Calculated properties

| compound | symmetry | system | theory | remark | result | expt. |
|---|---|---|---|---|---|---|
| H2FeO2 | - | sheet, -1% biaxial strain in its plane | LDA | - | calculated band gap 0.00 eV | - |
| cobalt aluminide | #187 | - | GGA-PBEsol | without LO-TO splitting | top optical phonon 401 cm-1 | - |
| rocksalt zirconium nitride | - | - | GGA-PBE | - | density of states within about 0.2 eV of the Fermi level 0.339 states/eV per atom; mean Fermi velocity 10.01 10⁵ m/s | - |
| CsF<sub>6</sub>HfRb | #156 | +2% uniaxial strain along [11-20] | GGA-PBE | - | mean transverse strain -0.599 % | - |
| AgNb | #123 | -3% biaxial strain in the (001) plane | GGA-PBEsol | - | density of states within about 0.2 eV of the Fermi level 0.761 states/eV per atom; mean Fermi velocity 6.111 10⁵ m/s; energy relative to the unstrained cell 27.81 meV/atom; mean in-plane stress, positive in tension -9.349 GPa | - |
| TiNbN2 | P4/mmm | +0.8% biaxial strain in the (110) plane | LDA | doubtful | mean Fermi velocity 7.619 10⁵ m/s | - |
| Ge<sub>3</sub>Pb | #187 | on the lattice of SnGe3 | GGA-PBE | - | calculated band gap 0.00 eV | - |
| Mg2GaAl3O8 | Cm | +0.75% uniaxial strain along [010] | MACE-MPA-0 (machine-learned potential) | - | energy relative to the unstrained cell 0.224 meV/atom; uniaxial stress, positive in tension 0.940 GPa | - |
| AlB2P2Sb | P3m1 | at 10 GPa | HSE06@PBE | - | calculated band gap 0.75 eV | - |
| As<sub>2</sub>BaCo<sub>2</sub> | #139 | on the lattice of SrCo2As2 | GGA-PBE | - | density of states within about 0.2 eV of the Fermi level 0.714 states/eV per atom; spin polarisation near the Fermi level 24.79 %; largest spin moment on one atom 0.494 μB | - |
| B2 CoTi | - | - | r²SCAN | - | density of states within about 0.2 eV of the Fermi level 0.603 states/eV per atom; mean Fermi velocity 4.181 10⁵ m/s; spin polarisation near the Fermi level 64.86 %; largest spin moment on one atom 1.364 μB | - |
| HgZnSe2 | P-4m2 | - | r2SCAN+D3(BJ) | - | mean electron mass 0.04 m_e | - |
| ideal β-cristobalite germania | - | -1% biaxial strain in the (110) plane | rigid-ion Morse (force field) | - | energy relative to the unstrained cell 2.255 meV/atom; mean in-plane stress, positive in tension -1.724 GPa | - |
| N<sub>2</sub>VW | #31 | - | r²SCAN | - | calculated band gap 0.00 eV | - |
| CRe<sub>2</sub>ScSi | #63 | - | PET-OMat-S (machine-learned potential) | - | energy of formation -0.35 eV/atom | - |
| ordered MoS<sub>1.25</sub>Se<sub>0.75</sub> | #156 | +1% biaxial strain in the (0001) plane | rev-vdW-DF2 | - | volume 19.1 Å³/atom | - |
| Al<sub>2</sub>Ni<sub>7</sub>Sn<sub>2</sub> | #187 | - | GGA-PBEsol | - | volume 13.1 Å³/atom | - |
| Heusler MnNi<sub>2</sub>Sn | #225 | -2.25% biaxial strain in the (111) plane | GGA-PBEsol | - | net moment 0.98 μB/atom | unstrained MnNi2Sn (L21, Fm-3m): saturation moment per atom 1.05 μB (spontaneous magnetisation at 4.2 or 5 K) |
| zirconium trichloride | #193 | +0.75% uniaxial strain along [1-100] | LDA | - | volume 24.0 Å³/atom | unstrained ZrCl3 (C2/m): volume 40.84 Å³/atom (diffraction) |
| delafossite CuTaN2 | R-3m | - | RPBE+U | - | hole mass (harmonic mean over directions) 0.327 m_e | - |
| rocksalt cobalt(II) oxide | - | - | GGA-PBEsol | not the ground state | net moment 1.32 μB/atom | - |
| HgMg<sub>2</sub>Se<sub>3</sub> | #164 | - | PET-OMat-S (machine-learned potential) | - | energy of formation -0.78 eV/atom | - |
| Hf3Nb2Mo3N8 | Pm | - | PET-OMat-S (machine-learned potential) | - | energy of formation -0.93 eV/atom | - |
| ordered Hg<sub>0.25</sub>Zn<sub>0.75</sub>S | #115 | - | Stillinger-Weber (force field) | - | volume 21.0 Å³/atom | - |